Measurements on Ti (P63/mmc) find a vacancy formation energy of 1.27 eV. When V_Ti[0] in titanium (space group Fm-3m) (27-atom simulation cell, with respect to the elemental phases) is calculated with revTPSS (remark: doubtful: it includes the strain energy of another functional's geometry), the defect formation energy is 2.42 eV.

When 9R Li (space group R-3m) is calculated with r2SCAN+D3(BJ), the DOS near E_F (about ±0.4 eV) is 0.429 states/eV per atom.

When a (1 1 0)-oriented surface of chalcopyrite copper aluminum ditelluride (thickness t = 4.3 Å) is calculated with SevenNet-0 (machine-learned potential), the specific surface energy is 0.24 J/m2.

We ran PBE0@PBE on a (1 1 0)-oriented surface of calcium oxide (thickness t = 13.7 Å) and found that its valence band maximum below the vacuum level is 5.30 eV.

When V_O[0] (next to 1 Nb and 2 Ti) in Ti2NbHfO8 (space group Pmmm) (36-atom simulation cell) is calculated with AM05, the DOS near E_F (about ±0.4 eV) is 0.300 states/eV per atom.

When LaCuOS (space group Cmme) (under +0.5% of biaxial strain in the (110) plane) is calculated with GGA-PBE, the a-axis length is 5.628 Å, the b-axis length is 5.678 Å and the lattice constant c is 8.598 Å.

We ran GGA-PBEsol on P substituting for B (10-fold site) in Fe2Ni2B3 (space group C2/c) (16.7% P) and found that its a-axis length is 6.449 Å, its b-axis length is 4.819 Å, its lattice constant c is 7.957 Å, its ⟨d_NN⟩ (dopant site, 10-fold coordination) is 2.258 Å and its relative variation of the volume per atom is 4.837 %.

We ran r²SCAN on V_N[0] (next to 4 Ta and 2 W) in W2Ta2CN3 (space group Cmm2) (32-atom simulation cell) and found that its DOS near E_F (about ±0.4 eV) is 0.269 states/eV per atom.

We ran GGA-PBE on Sb_Te in a sheet of molybdenum ditelluride (12.5% Sb substitution) (remark: doubtful: the moment doesn't fit the electron count, so bands are partly filled on this k-mesh) and found that its M_tot per cell is 0.750 μ_B and its largest local magnetic moment (spin contribution) is 0.144 μ_B.

When O_i[0] in Ta4ZrC5 (space group C2/m) (30-atom simulation cell, with respect to the elemental phases) is calculated with GGA-PBE (remark: doubtful: it includes the strain energy of another functional's geometry), the defect formation energy is 1.81 eV.

When bulk In2O3 (rhombohedral (corundum-type), from the matched diffraction card and hexagonal indexing, R-3c) is measured, the optical gap is 3.08 eV (powder, UV-visible absorption). When the (0001) surface of corundum-type In2O3 (space group R-3c) (9.8 Å film) is calculated with r2SCAN+rVV10, the computed band gap is 1.89 eV.

When Ru2Ni3Si10 (space group Immm) is calculated with SCAN (remark: doubtful: it includes the strain energy of another functional's geometry), the formation energy from the elements is -0.38 eV atom⁻¹.

When MoW2GeSi5 (space group I4mm) is calculated with GGA-PBEsol, the a-axis length is 3.218 Å and the lattice constant c is 23.65 Å.

We ran GGA-PBEsol on V_K[0] in potassium hexabromoosmate (space group Fm-3m) (36-atom simulation cell) and found that its DOS near E_F (about ±0.4 eV) is 0.448 states/eV per atom, its spin polarization around the Fermi energy is -56.37 %, its M_tot per cell is 9 μ_B and its largest local magnetic moment (spin contribution) is 1.525 μ_B.

When a (0 0 1)-oriented surface of tetragonal lanthanum dicarbide (space group I4/mmm) (thickness t = 16.3 Å) is calculated with r²SCAN, the DOS near E_F (about ±0.2 eV) is 0.370 states/eV per atom.

We ran GGA-PBEsol on V_N[0] in rock-salt scandium nitride (N-rich environment, 32 atoms per supercell) and found that its defect formation energy is 3.57 eV.

When Ba_Y (site 1 of 2) in NbTaY2O8 (space group C2) (1/4 substitution) is calculated with r²SCAN, the M_tot per cell is 1 μ_B and the largest local magnetic moment (spin contribution) is 0.180 μ_B.

We ran PET-MAD-S 1.6 (machine-learned potential) on SnGe3Hf2N8 (space group Pm) and found that its G_VRH is 37.67 GPa, its VRH Young's modulus is 101.0 GPa, its maximum zone-centre phonon frequency ω_max of the modelled cell is 888.5 cm^-1, its ν (Hill average) is 0.340, its longitudinal sound velocity v_l (polycrystalline) is 4.855 km s⁻¹ and its aggregate shear-wave velocity V_S is 2.390 km s⁻¹.

We ran LDA on TiHfN2 (space group P4/mmm) (remark: doubtful: it includes the strain energy of another functional's geometry) and found that its formation energy from the elements is -2.09 eV atom⁻¹.

We ran GGA-PBE on a sheet of Ga2SeS (space group P-3m1) (4 layers) and found that its EA is 4.12 eV.

We ran SevenNet-0 (machine-learned potential) on ZrHfGe2O8 (space group P2) and found that its Θ_D (elastic) is 355.3 K.

As measured, CoSi2 (Fm-3m) has a work function of 4.55 eV (polycrystal). We ran RPBE on the (110) surface of fluorite-type CoSi2 (space group Fm-3m) (9.4 Å film) and found that its workfunction is 4.62 eV.

We ran r²SCAN on AlIn2NP2 (space group Pm) and found that its average volume per atom is 19.8 Å³ per atom.

We ran HSE06@PBE on Au2Rb2I3Cl3 (space group P1) and found that its computed band gap is 0.76 eV.

In the lab, Bi2Te3 (R-3m) shows a band gap of 0.1 eV (film, 2 layers, Scanning tunnelling spectroscopy). When an atomically thin sheet of bismuth telluride (space group R-3m) (3 ML) is calculated with PBE0@PBE, the computed band gap is 1.19 eV.

We ran PBEsol0 on a (11-20)-oriented surface of lithium gallium telluride (space group R3m) (thickness t = 19.8 Å) and found that its valence band maximum below the vacuum level is 5.98 eV.

We ran r²SCAN on a (1 1 1)-oriented surface of OsCa2H6 (space group Fm-3m) (thickness t = 16.5 Å) and found that its valence band maximum below the vacuum level is 3.92 eV.

We ran r²SCAN on V_Ag[0] in Cu3AgO2 (space group R-3m) (24-atom simulation cell, with respect to the elemental phases) and found that its defect formation energy is 0.64 eV.

We ran GGA-PBE on a (110) film of LiZnN (about 10 Å thick, with In for the outermost Li) and found that its valence band maximum below the vacuum level is 4.11 eV.

When the (110) surface of Fe3Si (space group Fm-3m) (5.9 Å film) is calculated with MACE-MPA-0 (machine-learned potential), the specific surface energy is 2.20 J/m2.

When InAlNb6 (space group Pm-3) is calculated with PW91 (remark: doubtful: the cell and its end members may not have kept one structure), the mixing enthalpy with respect to Pm-3n Nb3Al and Pm-3n Nb3In is 1.358 meV/atom.

When MgH2WO5 (space group P-1) is calculated with r²SCAN (remark: doubtful), the harmonic average of the effective mass of holes over crystal directions is 5.896 m0.